PBEsol+DMFT run on CuSiO3 [Pmma, no. 51], -0.8% biaxial strain in the (001) plane (remark: not the ground state) finished: calculated VBM–CBM gap = 4.00 eV [experimental value: unstrained CuSiO3 (dehydrated dioptase, R-3): band gap 3.52 eV (powder, 300 K, UV-VIS reflectance)]
PBEsol run on ReTe2 [Pa-3, no. 205] finished: calculated VBM–CBM gap = 0.00 eV
r2SCAN run on Au2MnGeSe4 [I-42m, no. 121] finished: calculated VBM–CBM gap = 0.00 eV
LDA run on Co4AlB [I422], spins parallel finished: calculated VBM–CBM gap = 0.00 eV